{"compound": "hexagonal Mo2Fe3Si", "space_group": "P6_3/mmc", "method": "OFR2", "density [g/cm³]": 8.80, "states at Fermi level [per eV per atom]": 0.83}
{"compound": "orthorhombic Ni8GeSi2", "space_group": "Immm", "method": "PBEsol+DMFT at 600 K with a fixed double counting", "magnetic ions' share of the states at the poorer edge of the gap by DMFT, taken as 0 if there is no gap or a wide band sets it [%]": 0.00}
{"compound": "Ag3BiTe3", "space_group": "R-3", "system": "compare: mixture", "method": "LDA against the same mixture relaxed again", "energy in LDA above the mixture of its competing phases [meV per atom]": 43}
{"compound": "tetragonal Ti4NbN4", "space_group": "I4/m", "system": "(310) facet", "method": "r2SCAN meta-GGA", "surface energy [J/m2]": 1.7}
{"compound": "MgGeAs2", "space_group": "I-42d", "method": "the relaxation of a second structure type (r2SCAN)", "computed functional's gap in the α-NaFeO2-type form [eV]": 0.00}
{"compound": "PbFe2(AsO4)2(OH)2", "space_group": "C2/m", "method": "the RPA on the spins' coupling (on r2SCAN+U's orbitals)", "lead of parallel spins by the RPA [meV per magnetic atom]": -28}
{"compound": "tetragonal LiBeAs", "space_group": "P4/nmm", "method": "diffusion Monte Carlo on cohesion (with LDA's fixed nodes)", "cohesive energy by diffusion Monte Carlo [eV per atom]": 3.18}
{"compound": "fluorite-type ScH2", "method": "the RPA on a second structure type (on r2SCAN's orbitals)", "relative energy of the rutile form by the RPA [meV per atom]": 263, "absolute RPA energy difference from the rutile form [meV per atom]": 263}
{"compound": "Zn5Se4S", "space_group": "R3m", "method": "HSE06+D3", "computed least direct gap [eV]": 2.55, "density [g/cm³]": 5.19, "energy above competing phases [meV/atom]": 8, "measured": "ZnS0.2Se0.8 (P63mc): band gap 2.84 eV (nanostructure, UV-vis absorption edge)"}
{"compound": "trigonal K2In7", "space_group": "P-3m1", "system": "(21-30) facet", "method": "r2SCAN meta-GGA", "surface energy [J/m2]": 0.4}
{"compound": "monoclinic KAsO2", "space_group": "Cc", "system": "(110) facet", "method": "r2SCAN meta-GGA", "remark": "may be polar", "surface energy [J/m2]": 0.3}
{"compound": "rhombohedral Bi2FeGaO6", "space_group": "R3", "method": "HSE06 hybrid DFT", "magnetic moment [μB/atom]": 0.0}
{"compound": "orthorhombic CaPtSi", "space_group": "Pnma", "method": "r2SCAN meta-GGA", "magnetic moment [μB/atom]": 0.0}
{"compound": "rocksalt CaS", "space_group": "Fm-3m", "method": "r2SCAN+rVV10", "magnetic moment [μB/atom]": 0.0}
{"compound": "monoclinic Rb2PbS2", "space_group": "P2_1/c", "method": "r2SCANh", "volume [Å³/atom]": 36}
{"compound": "trigonal MgBe2N2", "space_group": "P-3m1", "method": "diffusion Monte Carlo on cohesion (with LDA's fixed nodes)", "cohesive energy by diffusion Monte Carlo [eV per atom]": 4.79}